| Compound | Space group | Case | experiment | Theory | Remark | Result |
|---|---|---|---|---|---|---|
| Sc3Au2Ag | #123 | - | - | r2SCAN+rVV10 | - | volume 19 Å³/atom |
| TiMo3 | #166 | - | - | DFT-r2SCAN | - | density of states within about 0.2 eV of the Fermi level 0.771 states/eV per atom; mean Fermi velocity 5.468 10⁵ m/s |
| SrFe2O6 | P63/mcm | - | - | r2SCANh | not the ground state | calculated band gap 1.9 eV |
| urea (CH4N2O) | - | at 6 GPa | CH4N2O (P-421m) at ambient pressure: volume = 9.11 Å³/atom (293 K, diffraction) | rVV10 | - | volume 7 Å³/atom |
| MnGeBr4 | #12 | on the lattice of MnGeCl4 | - | r2SCAN+rVV10 | - | mean distance to the nearest neighbour 2.645 Å; mean distance from the Br site to its 3 nearest neighbours 2.678 Å |
| Y6CSb2S3 | #12 | - | - | DFT-r2SCAN | - | density 5.059 g/cm³; mean distance to the nearest neighbour 2.695 Å; lattice constant a 18.29 Å; lattice constant b 3.984 Å; lattice constant c 8.112 Å; β of the conventional cell 100.4 ° |
| Zn3InAlSe6 | #146 | - | - | DFT-PBEsol | - | energy of formation -0.7 eV/atom |
| InAl7P2As6 | #6 | - | - | HLE17 | - | calculated smallest direct gap 2.272 eV |
| WNi4Al | #216 | on the lattice of WMn4Al | - | HSE03 | doubtful | largest spin moment on one atom 1.870 μB |
| Fe4Pt | #87 | spins parallel | - | MGGAC | - | largest spin moment on one atom 2.899 μB |
| Sr2N | #166 | - | - | optB88-vdW | doubtful: it includes the strain energy of another functional's geometry | energy of formation -0.7 eV/atom |
| Co4PtAl5 | #123 | +0.8% biaxial strain in the (001) plane | - | SevenNet-l3i5 (machine-learned potential) | - | volume 12 Å³/atom |